DFT results

1. tetragonal bismuth oxyiodide (P4/nmm): r²SCANh calculated band gap 2.4 eV [lab value: band gap 1.8 eV (PbFCl type, approximate)]
2. cubic double perovskite barium magnesium tungstate: HSEsol electronic dielectric constant 4.10
3. tetragonal dimanganese antimonide: r²SCAN0 unit-cell edge length a 4.347 Å, unit-cell parameter c 6.605 Å [lab value: a = 4.078, c = 6.557 Å (tetragonal Cu2Sb-type)]
4. barium hexaboride (Pm-3m): SCAN stiffness matrix element C33 406 GPa, stiffness matrix element C44 116 GPa, stiffness matrix element C66 116 GPa